Computed values

## C14 Laves phase Fe2Ti (space group P63/mmc), under biaxial strain of -0.8% in the (0001) plane
PET-OMat-S (machine-learned potential) results
volume per atom: 12.5 A^3/atom
measured: unstrained Fe2Ti (P63/mmc): volume 12.89 Å³/atom (diffraction)

## BiAs3Se3Te3, sheet
PBEsol results
remark: doubtful
electron affinity χ: 4.55 eV